Simulation summary

Task: estimate the DFT (PBE) result for YCu2 in Imma.
Answer: V/N 18.1 A^3/atom
When it is measured, the volume is 18.07 Å³/atom (diffraction).

Task: estimate the DFT (r2SCAN) result for PdAu2Cd2 in I4/mmm.
Answer: V/N 17.8 A^3/atom

Q: What does DFT (r2SCAN) give for Ca2Co4GaP3 in Amm2?
A: The V/N is 14.7 A^3/atom.

Task: estimate the r2SCAN+rVV10 result for Ba5Gd2Te4Se4 in Cmmm.
Answer: V/N 37.6 A^3/atom